compound & space group & case & functional & remark & result & observed \\
\hline
Al2PAs & P-4m2 & - & PBEsol & - & single-crystal elastic constant C33 117.2 GPa; single-crystal elastic constant C44 55.14 GPa; ν (Hill average) 0.273; calculated Vickers hardness (empirical relation) 6.421 GPa; polycrystalline longitudinal elastic wave velocity v_l 6.664 km/s; v_t (polycrystal) 3.725 km/s & - \\
Al2ScLuO6 & P3m1 & - & SevenNet-l3i5 (machine-learned potential) & - & K_0 84 GPa & - \\
strontium germanate & R32 & under 15 GPa & MACE-MPA-0 (machine-learned potential) & without LO-TO splitting & ω_max(Γ) 785 cm^-1 & - \\
ordered Ge0.125Si0.875 & R3m & - & mBJ & - & calculated minimum vertical band gap 2.028 eV & - \\
ordered Mg0.125Zn0.875O & Pm & uniaxial strain ε = +1.6% along [010] & PET-OMat-S (machine-learned potential) & - & V/N 12.4 Å3/atom & - \\
SnPbLa2S6 & P2_1/c & uniaxial strain ε = -1.2% along [100] & PET-OMat-S (machine-learned potential) & - & strain energy per atom 0.528 meV atom⁻¹; uniaxial tensile stress (negative in compression) -0.541 GPa & - \\
2H-tungsten diselenide & P6_3/mmc & uniaxial strain ε = +2% along [1-100] & PBE+D3(BJ) & - & mean ε_trans -0.323 % & - \\
CoBa2HgO4 & P4/mmm & - & PBEsol & - & net magnetization 0.22 μB per atom & - \\
NiCoSi2As2 & R3m & - & PET-OMat-S (machine-learned potential) & doubtful: it relaxed to a cell whose proportions differ from the given one's by over 8% & lowest Γ-point phonon frequency excluding acoustic modes (imaginary reported as negative) 64.99 cm^-1 & - \\
BN & Fm-3m & - & GW (G0W0@PBE) & - & calculated minimum vertical band gap 6.823 eV & BN (hexagonal (layered), P63/mmc): smallest direct gap = 6.42 eV (film, 300 K, photocurrent excitation spectroscopy) \\
Mo3TiS4Se4 & Pm & - & GFN1-xTB (tight binding) & doubtful: it relaxed to a cell whose proportions differ from the given one's by over 8% & density of states within about 0.4 eV of the Fermi energy 0.404 states/eV per atom & - \\
MnFe7 & P-6m2 & - & MEAM (force field) & - & Voigt–Reuss–Hill shear modulus 44.55 GPa; E_Hill 122.8 GPa; single-crystal elastic constant C11 230.5 GPa; single-crystal elastic constant C12 151.2 GPa; single-crystal elastic constant C13 121.4 GPa; single-crystal elastic constant C33 269.4 GPa & - \\
Sn2Ag3Li3 & Pmm2 & biaxially strained by -4.5% in the (001) plane & PBE & - & density of states within about 0.2 eV of the Fermi energy 0.300 states/eV per atom; strain energy per atom 22.46 meV atom⁻¹; mean in-plane normal stress in the tension-positive convention -4.316 GPa & - \\
ordered Zr0.25Ti0.75O2 & C222 & +2.4% biaxial (100) strain at constant perpendicular cell length & rigid-ion Morse (force field) & - & strain energy per atom 17.07 meV atom⁻¹; mean in-plane normal stress in the tension-positive convention 8.906 GPa & - \\
Ti2SiGe & Pmmm & at 10 GPa & r2SCAN & - & calculated energy band gap 0.00 eV & - \\
indium disilicate & C2/m & under 12 GPa & PBEsol & - & lowest Γ-point phonon frequency excluding acoustic modes (imaginary reported as negative) 86.39 cm^-1; average ε_∞ 3.413 & - \\